Compound	Symmetry	System	Theory	Remark	Result	experiment
SrAuIn3	I4mm	-	DFT (r2SCAN)	-	formation energy -0.57 eV/atom	-
ZrCoP	Pnma	-	DFT (r2SCAN)	-	bulk modulus B 206 GPa	-
hexagonal Sb2Te	P-3m1	-	r2SCAN+rVV10	-	theoretical band gap 0.00 eV	-
alpha-Zr	-	(11-22)-oriented surface	DFT (r2SCAN)	-	surface energy 1.88 J/m²	Zr (α (hcp), P63/mmc): mean surface energy 1.9 J/m²
RbC3O3	C2/m	-	r2SCAN+rVV10	-	density ρ 3.02 g/cm³; decomposition energy (negative if stable) 263 meV atom⁻¹; energy of cohesion 5.68 eV/atom	-
Rb2Ca2Be3F12	P213	-	DD-RSH-CAM with spin-orbit coupling	-	theoretical energy by which the lowest direct gap exceeds the band gap with the DD-RSH-CAM functional 0.00 eV	-
ZnInAsTe	R3m	temperature: 750, phases: crystal	DFT (r2SCAN)	-	AIMD crystal volume at 750 K 29.18 A^3/atom	-
HgZn3Te4	Pmn21	-	r2SCAN+rVV10, harmonic	-	square root of the one-axis MSD of tellurium atoms at 298 K from vdW-corrected r²SCAN 0.1137 Å	-
CdI2-type SiS2	-	-	r2SCAN+D3	-	exfoliation energy (E_exf) 20.2 meV/Å²	-
CuInSiTe4	I-4	-	hybrid DFT (HSE06)	-	theoretical minimum direct band gap 1.86 eV	-
rhombohedral Bi2Te3	-	-	the RPA on the volume (on r2SCAN's orbitals)	-	RPA atomic volume 34.34 A^3/atom	volume 33.87 Å³/atom (diffraction)
Co5Al4Si	P4/mmm	-	DFT (r2SCAN)	the magnetic order is undecided	max. atomic moment 0.73 Bohr magnetons; magnetisation μ_0M 0.18 T; magnitude of the spin polarization at the Fermi level 60 %; energy by which FM order is favored over the best competing order 1 meV per magnetic atom	-
BeCdSn2P4	I-4	-	strained cells' stresses (r2SCAN)	-	longitudinal elastic constant supplied to AMSET 127 GPa	-
Y2GeO5	C2/c	-	hybrid DFT (HSE06)	-	theoretical band gap 5.87 eV	-
LaCuTe2	P3m1	-	DFT (r2SCAN)	-	density ρ 6.17 g/cm³; decomposition energy (negative if stable) 84 meV atom⁻¹; energy of cohesion 4.23 eV/atom	-
cubic CdS	F-43m	temperature: 900, bands: hse06, carriers: holes, doping: 19	strained cells' stresses (r2SCAN+rVV10)	-	longitudinal elastic constant supplied to AMSET 85 GPa	-
CaCd3O4	Cmmm	-	DFT (r2SCAN)	-	lattice thermal conductivity along the a axis at room temperature from the Boltzmann transport equation with r2SCAN 7.69 W/mK; κ_ph(300 K) parallel to b from the Peierls–Boltzmann equation at the r²SCAN level 7.36 W/mK; phonon thermal conductivity along the c axis at room temperature from r2SCAN Boltzmann transport calculations 10.01 W/mK; r2SCAN BTE mean free path Λ_50 at 50% thermal conductivity accumulation at room temperature 107.8 nm; direction-averaged phonon thermal conductivity of the isotopically pure crystal at room temperature from the Boltzmann transport equation with r2SCAN 8.42 W/mK; relative weight of four-phonon processes in the scattering of heat-conducting phonons at room temperature (r2SCAN Boltzmann transport) 16.0 %	-
Tl2S3	Cmc21	-	DFT (r2SCAN)	-	formation energy -0.26 eV/atom	-
CaFe2O4-type SrY2O4	-	temperature: 300	DFT-PBEsol	-	phonon thermal conductivity κ_ph in the best heat-conducting direction at room temperature (Boltzmann transport, PBEsol functional) 6.32 W/mK; average κ_L at room temperature without isotope scattering (PBEsol, phonon BTE) 3.90 W/mK; PBEsol-BTE ratio of four-phonon to total scattering for heat-transporting modes at room temperature 12.0 %; Λ_50 (PBEsol phonon BTE, 300 K) 17.1 nm; lattice thermal conductivity along the a axis at room temperature from the Boltzmann transport equation with the PBEsol functional 2.75 W/mK; κ_L along b at room temperature (BTE, PBEsol) 6.32 W/mK	thermal conductivity 7.6 W/(m K) (polycrystal, 99% dense, 300 K, laser flash with DSC heat capacity)
SnV3O9	P-1	-	r2SCAN+U	the magnetic order is undecided	net magnetization 0.08 Bohr magnetons per atom	-
AgPt2Se4	P2/m	-	r2SCAN+rVV10	-	bulk modulus B 81 GPa	-
TbAl2Si2	P-3m1	(10-12)-oriented surface	r2SCAN+rVV10	-	surface energy 1.05 J/m²	-
Al5As3Se3	Cm	-	hybrid DFT (HSE06)	-	formation energy -0.77 eV/atom	-
wurtz-kesterite Ag2ZnSiS4	-	-	Boltzmann equation in r2SCAN	-	fraction of the phonon thermal conductivity carried by interband tunneling at room temperature (r2SCAN BTE) 20.97 %; lattice thermal conductivity anisotropy ratio κ_max/κ_min at room temperature (BTE, r2SCAN) 1.10; lattice thermal conductivity along the least conductive direction at room temperature (BTE, r2SCAN) 0.59 W/mK; mean relative phonon linewidth at room temperature (BTE, r2SCAN) 4.20 %; isotropic average of the lattice thermal conductivity at room temperature at the r2SCAN level 0.61 W/mK	-
Zn4Ta2O9	P-3c1	temperature: 300	hybrid DFT (HSE06)	-	largest eigenvalue of the κ_l tensor at room temperature (HSE06 + BTE) 2.95 W/mK; average isotopically pure lattice thermal conductivity at room temperature (BTE, HSE06) 2.81 W/mK; proportion of heat-carrying phonon scattering due to 4-phonon interactions at room temperature (Peierls-Boltzmann equation, HSE06 hybrid functional) 16.1 %; Λ_50 at room temperature (phonon BTE, HSE06) 19.8 nm; HSE06 lattice thermal conductivity in the a direction at room temperature from the phonon BTE 2.68 W/mK; b-axis lattice thermal conductivity at room temperature (HSE06, phonon BTE) 2.68 W/mK	-
ZrSeBr	Pmmn	-	rev-vdW-DF2	-	formation energy -1.42 eV/atom	-
Cu2MnSiS4	Pmn21	-	DFT (r2SCAN)	-	max. atomic moment 4.17 Bohr magnetons; magnetisation μ_0M 0.00 T; energy by which FM order is favored over the best competing order -6 meV per magnetic atom	ordered moment 4.1 μB (for Mn, 2 K, neutron powder diffraction)
gamma-Mg2SiO4	-	(100)-oriented surface	DFT (r2SCAN)	-	surface energy 1.61 J/m²	-
MnFeCo2	Fm-3m	-	DFT (r2SCAN)	-	max. atomic moment 3.15 Bohr magnetons; magnetisation μ_0M 2.31 T; magnitude of the spin polarization at the Fermi level 21 %; energy by which FM order is favored over the best competing order 260 meV per magnetic atom	-
AgCu2(O2)(SO4)2	P-1	-	r2SCAN+U	the magnetic order is undecided	max. atomic moment 0.76 Bohr magnetons; magnetisation μ_0M 0.19 T	-
GeSiO4	I-4	-	DD-RSH-CAM with spin-orbit coupling	-	theoretical band gap 10.08 eV	-
BaB4O7	Pmn21	-	hybrid DFT (HSE06)	-	net magnetization 0.00 Bohr magnetons per atom	-